First-principles data

Within r2SCAN, NiAuCo3In (P-6m2) is found to have a magnetization M of 0.97 μ_B/atom.
Hf2O8PbZr (P-42m) was studied in AM05, where its electron effective mass equals 0.90 m_0.
cubic BaO3Zr (Pm-3m) (started as P4/mbm) was studied in WC, where its calculated band gap equals 3.18 eV. Experimentally, it has a band gap of 5.0 eV (perovskite, powder, optical spectroscopy).
AuInSe3Zn (Cm) (on the lattice of AgZnInSe3) was studied in PBEsol0, where its calculated band gap equals 0.63 eV.
GeSc5Te4 (I4/m) (+4.5% shear strain between [100] and [001]) was studied in PBEsol, where its density of states N(E) averaged over approximately EF ± 0.2 eV equals 0.614 states/eV per atom, its strain energy equals 3.950 meV atom⁻¹ and its σ_shear equals 1.164 GPa.
Cr3Pd (Pm-3n) was studied in r2SCAN, where its bulk modulus B0 equals 255 GPa.
ZrN (P-62m) was studied in MACE-MPA-0 (machine-learned potential), where its V/N equals 13.3 Å³/atom. Experimentally, ZrN (Fm-3m) has a volume of 11.99 Å³/atom (diffraction).
Within HSE06, La2O7Si2 (C2/m) is found to have a calculated lowest direct bandgap of 6.335 eV.